{"compound": "δ3-molybdenum mononitride", "method": "optB88-vdW", "elastic constant C33 [GPa]": 719, "elastic constant C44 [GPa]": 249, "elastic constant C66 [GPa]": 167}
{"compound": "BaNiF4", "space_group": "Cmc21", "system": "on the r2SCAN+rVV10 structure", "method": "HSE06", "remark": "on the structure from r²SCAN+rVV10", "high-frequency dielectric constant ε_∞": 2.43}
{"compound": "CsSmCdSe3", "space_group": "Cmcm", "method": "BEEF-vdW", "ΔH_f [eV per atom]": -1.4}
{"compound": "Sr2CuO2Cl2", "space_group": "I4/mmm", "method": "r²SCAN0", "remark": "in its own antiferromagnetic order", "net magnetization [μB/atom]": 0.0}
{"compound": "nickel sulfate", "space_group": "No. 63", "method": "r²SCAN", "spin contribution to the Ni magnetic moment [μ_B]": 1.68, "experiment": "ordered moment = 2.1 μB (CrVO4 type, for Ni, neutron diffraction)"}
{"compound": "trichromium silicide", "space_group": "No. 223", "method": "vdW-DF-cx", "spin contribution to the Cr magnetic moment [μ_B]": 0.00}
{"compound": "rock-salt potassium fluoride", "method": "r²SCAN+D4", "remark": "without LO-TO splitting", "top zone-centre optical mode [cm^-1]": 197, "experiment": "highest zone-centre phonon = 185.8 cm⁻¹"}
{"compound": "Heusler Ni2VSn", "space_group": "Fm-3m", "method": "PBE", "cell parameter a [Å]": 6.059, "experiment": "a = 6.035 Å (diffraction)"}
{"compound": "potassium cyanide", "space_group": "No. 59", "method": "revPBE, Reuss's bound, as under hydrostatic pressure", "B_0 [GPa]": 11, "experiment": "KCN (NaCl type, Fm-3m): bulk modulus = 14.3 GPa"}
{"compound": "rutile-type ruthenium dioxide", "method": "r²SCAN+rVV10", "spin contribution to the Ru magnetic moment [μ_B]": 0.73}
{"compound": "orthorhombic silver chromate", "method": "PBE+D3", "remark": "D3 may have made this false", "calculated smallest valence-to-conduction band separation at the same k-point [eV]": 1.34}
{"compound": "rock-salt lead selenide", "method": "revPBE", "high-frequency dielectric constant ε_∞": 18.5, "experiment": "electronic permittivity = 24 (cubic)"}
{"compound": "orthorhombic GeS", "space_group": "Pnma", "method": "vdW-DF2", "volume per atom [Å^3/atom]": 25, "experiment": "volume = 20.48 Å³/atom (diffraction)"}
{"compound": "cubic thorium dioxide", "method": "SCAN", "B_0 [GPa]": 203, "experiment": "bulk modulus = 193 GPa (298 K)"}
{"compound": "CsCl-type thallium iodide", "method": "optB88-vdW", "calculated band gap [eV]": 1.7, "experiment": "TlI (Cmcm): band gap = 2.79 eV"}
{"compound": "RhPb", "space_group": "P6/mmm", "method": "optB86b-vdW", "volume per atom [Å^3/atom]": 21, "experiment": "volume = 20.61 Å³/atom (diffraction)"}
{"compound": "Ba2ZnSi2O7", "space_group": "C2/c", "method": "PBE", "cell parameter a [Å]": 8.524, "b lattice parameter [Å]": 10.829, "c lattice constant [Å]": 8.538, "beta [deg]": 111.00}
{"compound": "strontium bismuth niobate", "space_group": "No. 36", "method": "PBEsol, harmonic, on the crystal relaxed again in that", "remark": "without LO-TO splitting", "top zone-centre optical mode [cm^-1]": 870}
{"compound": "tetraberyllium boride", "space_group": "No. 129", "method": "HSE06+D3", "isotropic shear modulus [GPa]": 177, "effective isotropic Young modulus Y [GPa]": 382, "orientation-averaged Poisson's ratio": 0.0798, "elastic constant C11 [GPa]": 424, "elastic constant C12 [GPa]": -20.7, "elastic constant C13 [GPa]": 51.2, "experiment": "shear modulus = 135 GPa (ceramic, contains BeO and BeB2 impurities, some porosity), Poisson's ratio = 0.094 (ceramic, 1.5% voids)"}
{"compound": "A15 V3Sn", "space_group": "Pm-3n", "method": "HSE06+D3", "ΔH_f [eV per atom]": -0.4, "experiment": "formation enthalpy = -66.9 kJ/mol, or -0.173 eV/atom (cubic, 298 K)"}
{"compound": "cotunnite-type strontium hydride", "space_group": "No. 62", "method": "rev-vdW-DF2", "volume per atom [Å^3/atom]": 15, "experiment": "volume = 14.93 Å³/atom (293 K, diffraction)"}
{"compound": "rock-salt rubidium fluoride", "method": "BEEF-vdW", "volume per atom [Å^3/atom]": 25, "experiment": "volume = 22.43 Å³/atom (diffraction)"}
{"compound": "barium orthovanadate", "space_group": "No. 166", "method": "LDA", "ΔH_f [eV per atom]": -3.2}
{"compound": "Li2In2GeS6", "space_group": "Cc", "method": "r²SCANh", "calculated band gap [eV]": 3.1, "experiment": "band gap = 3.45 eV"}
{"compound": "cesium metavanadate", "space_group": "No. 57", "method": "r²SCANh", "volume per atom [Å^3/atom]": 19, "experiment": "volume = 19.11 Å³/atom (diffraction)"}
{"compound": "rhodochrosite (manganese carbonate)", "space_group": "No. 167", "method": "r²SCAN+D4", "remark": "in its own antiferromagnetic order", "net magnetization [μB/atom]": 0.0}
{"compound": "C14 Laves phase TaFe2", "method": "LDA", "cell parameter a [Å]": 4.660, "c lattice constant [Å]": 7.635, "experiment": "a = 4.81, c = 7.85 Å (hexagonal)"}
{"compound": "L12 FeNi3", "method": "MS2", "ΔH_f [eV per atom]": -0.1}
{"compound": "BaCrO4", "space_group": "Pnma", "system": "on the r2SCAN structure", "method": "HSE06 with spin-orbit coupling", "calculated smallest valence-to-conduction band separation at the same k-point [eV]": 4.41, "experiment": "band gap = 2.63 eV"}
{"compound": "Ag2VI3O11", "space_group": "No. 61", "method": "HSE06+D3", "ΔH_f [eV per atom]": -0.6}
{"compound": "L12 HfRh3", "method": "BEEF-vdW", "volume per atom [Å^3/atom]": 16, "experiment": "volume = 14.96 Å³/atom (diffraction)"}
{"compound": "rock-salt SrSe", "space_group": "Fm-3m", "method": "revPBE+D3", "remark": "of the electrons alone, at long wavelengths", "optical refractive index": 2.28, "birefringence Δn": 0.000, "experiment": "refractive index = 2.19 (at 656 nm)"}